Computed values

[GGA-PBE] CdPb2Te3 (P-3m1): volume = 33 Å³ per atom
[GGA-PBE] cubic SrVO3, spins ferromagnetic: volume = 11 Å³ per atom [experimental value: SrVO3 (Pm-3m): volume 11.35 Å³/atom (diffraction)]
[PW91] AgGaO2 (R3m): volume = 14 Å³ per atom [experimental value: AgGaO2 (Pna21): volume 13.59 Å³/atom (293 K, diffraction)]
[GGA-PBE] Ni6GaSn (P-6m2): volume = 12 Å³ per atom